Simulation summary

[r²SCAN] In₆GaPAs₆ (space group Imm2, #44), Sn incorporated on the In sublattice (site 4 of 6), 1 in 12: substitution energy = 1.25 eV
[HISS] TeAsCl (space group P63mc), sheet, 1 layer: calculated smallest direct gap = 2.978 eV, hole mass (harmonic mean over directions) = 0.801 m_e
[r²SCAN] RuIr (space group P-6m2, #187): formation energy = -0.01 eV/atom
[TM] BaCu4Se3 (space group Cmcm), neutral Se vacancy (3-fold site), 32-atom cell, from the pure elements (remark: doubtful: it includes the strain energy of another functional's geometry): formation energy = 2.69 eV
[GGA-PBEsol] In₅GaS₈ (space group I-4, #82), neutral H interstitial, 28-atom cell: density of states within about 0.4 eV of the Fermi level = 0.219 states/eV per atom
[HSE06] MgLaNO (space group Pmc2₁, #26), neutral N vacancy, 32-atom cell: mean outward shift of the defect site's first shell of neighbours = 0.142 Å, largest shift of a host atom = 0.206 Å
[r²SCAN+rVV10] Sc₂VAlO₆ (space group R3, #146), Mn incorporated on the vanadium sublattice, 1 in 4: substitution energy = 1.72 eV
[r²SCAN] Sc₆Zn₂Cd₃Si (space group Amm2, #38): density = 5.304 g/cm³, mean distance to the nearest neighbour = 2.892 Å, lattice constant a = 6.849 Å, lattice constant b = 4.805 Å, lattice constant c = 14.57 Å, mean distance from Zn to its 8 nearest neighbours = 2.968 Å
[SG4] SrMgAgZn (space group R3m): density of states within about 0.4 eV of the Fermi level = 0.552 states/eV per atom
[MACE-MPA-0 (machine-learned potential)] Pd₅PtAl₂ (space group I4/mmm, #139): elastic Debye temperature = 321.4 K
[PET-MAD-S 1.6 (machine-learned potential)] CaScTaIr₂ (space group I-4m2, #119): elastic constant C44 = 17.46 GPa, Poisson's ratio (Hill average) = 0.376, longitudinal speed of sound in a polycrystal = 3.925 km/s, transverse speed of sound in a polycrystal = 1.749 km/s, elastic Debye temperature = 213.1 K
[rev-vdW-DF2] MgOsO4 (space group Cmmm) (remark: doubtful: it includes the strain energy of another functional's geometry): formation energy = -1.72 eV/atom
[r²SCAN] YMn₂O₆ (space group P-31m, #162), Zn incorporated on the Mn sublattice, 1 in 6: lattice constant a = 4.928 Å, lattice constant c = 4.834 Å, mean distance from the doped site to its 6 nearest neighbours = 1.990 Å, change in volume per atom = 1.112 %
[WC] MoRh₄(110) surface (space group I4/m, #87), 12.8 Å film: density of states within about 0.2 eV of the Fermi level = 1.222 states/eV per atom
[r²SCAN] Heusler TiCo₂Al (space group Fm-3m, #225), vanadium incorporated on the Ti sublattice, 1 in 8: lattice constant a = 5.791 Å, mean distance from the doped site to its 8 nearest neighbours = 2.468 Å, change in volume per atom = -0.432 %
[SCAN+rVV10] La₃YTe₄O₄ (space group C2, #5): density of states within about 0.4 eV of the Fermi level = 0.181 states/eV per atom
[r²SCAN+rVV10] Ni₂Ge (space group P6₃/mmc, #194), Mo incorporated on the Ge sublattice, 25% Mo: density of states within about 0.4 eV of the Fermi level = 0.701 states/eV per atom
[PBEsol+SOC] c-Zr3N4 (space group I-43d), Ni substituting for Zr, 1 in 12: calculated gap between filled and empty levels = 0.000 eV
[optB88-vdW] Ta₃TeI₇ (space group P6₃mc, #186): mean electron effective mass = 0.92 m_e
[HSE06] BaNiO₂ (space group Cmcm, #63): calculated widest gap near the Fermi level = 2.680 eV, calculated gap between filled and empty levels = 2.680 eV
[r²SCAN] Rb₂HOBr(010) surface (space group P2₁/m, #11), 6.6 Å film: ionization energy = 4.56 eV
[HSE06] MnNiCu₂(100) surface (space group I4/mmm, #139), 7.0 Å film (remark: doubtful: it includes the strain energy of another functional's geometry): surface energy = 1.51 J/m2
[HSE06] Sc₆As₂S(110) surface (space group C2/m, #12), 3.5 Å film (remark: doubtful: it includes the strain energy of another functional's geometry): surface energy = 1.42 J/m2
[r²SCAN+D3(BJ)] TaSn2S2Se4 (space group P3m1), neutral Ta vacancy, 36-atom cell: density of states within about 0.4 eV of the Fermi level = 0.214 states/eV per atom
[rev-vdW-DF2] NbVS₆ (space group P-1, #2): mean distance from V to its 8 nearest neighbours = 2.477 Å
[HISS] SrAg₃Ga₂ (space group P6/mmm, #191), Sn incorporated on the Ga sublattice, 1 in 12: density of states within about 0.4 eV of the Fermi level = 0.374 states/eV per atom
[GGA-PBEsol] Ba₄Ca₄Zn₃Cd (space group Cm, #8): density of states within about 0.4 eV of the Fermi level = 1.029 states/eV per atom, energy of mixing from BaCaZn and BaCaCd in the Cmcm structure = 3.777 meV/atom
[rigid-ion Morse (force field)] Mg2SiO4 (space group Fddd): volume = 10.9 Å³/atom; vs experiment: Mg2SiO4 (Pnma): volume = 10.34 Å³/atom (diffraction)
[r²SCAN] MnSe (space group P6₃mc, #186) (remark: not the ground state; doubtful: two programs disagree under PBEsol): formation energy = -0.89 eV/atom; vs experiment: MnSe (Fm-3m): formation enthalpy = -154.9 kJ/mol, or -0.8027 eV/atom
[r²SCAN] Hf₃RuCu₂ (space group P4/mmm, #123), neutral Ru-on-Cu antisite defect, 24-atom cell: mean outward shift of the defect site's first shell of neighbours = -0.009 Å, largest shift of a host atom = 0.064 Å
[HISS] Ti₂Nb(001) surface (space group I4/mmm, #139), 13.1 Å film: calculated band gap = 0.00 eV; vs experiment: bulk Ti2Nb (phase not stated): band gap = 0 eV (a metal, no gap)
[SevenNet-l3i5 (machine-learned potential)] Nb2Rh3Zn (space group P4/mmm) (remark: without LO-TO splitting): highest zone-center phonon frequency = 225 cm-1